Computed values

[PET-OMat-S (machine-learned potential)] Zr2AgNi3In2 [P-4m2, no. 115], -1.5% strain applied along the [001] axis: average volume per atom = 16.7 Å³ per atom
[DFT (PBEsol)] Li2CaAsP [Cm, no. 8] (remark: doubtful: it relaxed to a cell whose proportions differ from the given one's by over 8%): ΔHf = -0.81 eV/atom
[DFT (PBEsol)] Al4GaNP4 [Imm2, no. 44], -1% strain applied along the [001] axis: conduction-band effective mass = 0.19 mₑ
[DFT (PBEsol)] ZrTi2N3 [I4/mmm]: D(E) averaged from about 0.2 eV below to about 0.2 eV above EF = 0.384 states/eV per atom
[r2SCAN+D3(BJ)] Mg2Hg4SSe5 [P3m1]: calculated bandgap = 0.00 eV
[r2SCAN meta-GGA] CdSiAsP [I212121, no. 24]: unit-cell edge length a = 5.764 Å, lattice constant b = 5.846 Å, c-axis lattice parameter = 10.71 Å, density ρ = 4.534 g cm⁻³, mean nearest-neighbour distance = 2.368 Å
[PET-OMat-S (machine-learned potential)] Ru3CoNiAl5 [P4mm] (remark: without LO-TO splitting): highest-frequency Γ mode without LO–TO splitting = 367 cm^-1
[r2SCAN+D4] Al4CO4 [Cmc21, no. 36], +1% strain applied along the [001] axis: average volume per atom = 12.3 Å³ per atom; vs measured: unstrained Al4CO4 (Cmc21): volume 12.46 Å³/atom (diffraction)
[PET-MAD-S 1.6 (machine-learned potential)] Mg2AuInS4 [I-42m, no. 121], (001)-plane biaxial strain: +3%: average volume per atom = 23.7 Å³ per atom
[r2SCAN meta-GGA] KTaSe2 [P63/mmc, no. 194]: elastic stiffness coefficient c13 = 32.31 GPa, elastic stiffness coefficient c33 = 136.2 GPa, elastic stiffness coefficient c44 = 40.79 GPa, ν (Hill average) = 0.233, polycrystalline longitudinal elastic wave velocity vl = 4.248 km/s, polycrystalline shear wave velocity = 2.508 km/s
[r2SCAN+D3(BJ)] P4SO6 [P21/c, no. 14], P = 1 GPa: average volume per atom = 15.0 Å³ per atom
[r2SCAN+SOC] CsCl-type ThBi: D(E) averaged from about 0.2 eV below to about 0.2 eV above EF = 1.108 states/eV per atom, Fermi velocity averaged over the Fermi surface = 3.353 10⁵ m/s, isotropic shear modulus μ (Hill approximation) = 27.90 GPa, Young's modulus (Voigt–Reuss–Hill average) = 74.71 GPa, elastic stiffness coefficient c11 = 110.3 GPa, elastic stiffness coefficient c12 = 60.82 GPa